Computed values

Within DFT (PBEsol), ReAu₃Cu in No. 15 ((100) biaxial strain, ε_∥ = -3%, ε_⊥ = 0) (remark: doubtful) is found to have an E_strained − E_unstrained of 43.87 meV/atom.
SrCaLa2Ag2Se6 in Pm was studied in DFT (PBEsol), where its CBM effective mass equals 0.45 m_0.
Within WC, Ta₂GaGe in No. 194 is found to have a DOS near E_F (about ±0.2 eV) of 0.580 states/eV per atom.
Within Stillinger-Weber (force field), Hg₂Zn₃S₂Se₃ in No. 44 (remark: without LO-TO splitting) is found to have an ω_max(Γ) of 438 cm-1.
Fe₉Al₂Ga in No. 15 was studied in HSE06 hybrid DFT (remark: doubtful: it includes the strain energy of another functional's geometry), where its formation energy from the elements equals -0.02 eV per atom.
Within LDA (VWN), stannite copper zinc germanium sulfide in No. 121 (sheared by +1.5% between the [001] and [100] axes) is found to have a calculated minimum direct band gap of 0.368 eV. Experimentally, unstrained Cu2ZnGeS4 (stannite, I-42m) has a band gap of 2.25 eV (300 K, direct).
Within DFT (PBEsol), α-NbPt₃ (-0.5% equibiaxial strain in (100)) is found to have an average volume per atom of 15.3 Å³/atom. As measured, unstrained NbPt3 (P21/m) has a volume of 15.35 Å³/atom (diffraction).
Within PET-OMAD-S (machine-learned potential), MgCdS₂ in No. 156 (-1% equibiaxial strain in (10-10)) is found to have an E_strained − E_unstrained of 1.055 meV/atom and an average in-plane normal stress (+ tensile, − compressive) of -0.723 GPa.
In2Ge2O7 in C2/m (at 9 GPa) was studied in MACE-MPA-0+D3(BJ) (machine-learned potential), where its average volume per atom equals 12.4 Å³/atom. In the lab, In2Ge2O7 (C2/m) at ambient pressure shows a volume of 12.54 Å³/atom (diffraction).
L21 Ni₂CuSn (+1.5% [001] uniaxial strain, lateral dimensions fixed) was studied in r2SCAN meta-GGA, where its DOS near E_F (about ±0.2 eV) equals 0.530 states/eV per atom, its mean Fermi velocity ⟨v_F⟩ equals 6.365 10⁵ m/s, its E_strained − E_unstrained equals 1.447 meV/atom and its stress along the uniaxial loading direction (positive for tension) equals 2.463 GPa.
CoNi5 in P4/mmm was studied in MEAM (force field), where its arithmetic mean of the Voigt and Reuss shear moduli equals 94.10 GPa, its VRH-averaged elastic modulus E equals 243.1 GPa, its c11 equals 342.5 GPa, its c12 equals 87.07 GPa, its c13 equals 155.1 GPa and its c33 equals 271.3 GPa.
Within DFT (PBEsol), galena (lead sulfide) (-0.5% equibiaxial strain in (110)) is found to have an E_strained − E_unstrained of 0.449 meV/atom and an average in-plane normal stress (+ tensile, − compressive) of -0.547 GPa.
Within EAM (force field), Ta₃Ni₄ in No. 139 ([100] axis strained uniaxially by -2%) is found to have an average volume per atom of 13.6 Å³/atom.
Within r2SCAN+D3(BJ), C₂₀H₁₀N₂ in No. 2 is found to have a calculated electronic band gap of 1.00 eV.
PtRh5Al6 in Cmmm was studied in r2SCAN meta-GGA, where its formation energy from the elements equals -1.14 eV per atom.
Within evGW@r2SCAN, Ti₃PtS₈ in No. 166 ((0001) biaxial strain, ε_∥ = +4.5%, ε_⊥ = 0) is found to have a calculated minimum direct band gap of 1.792 eV.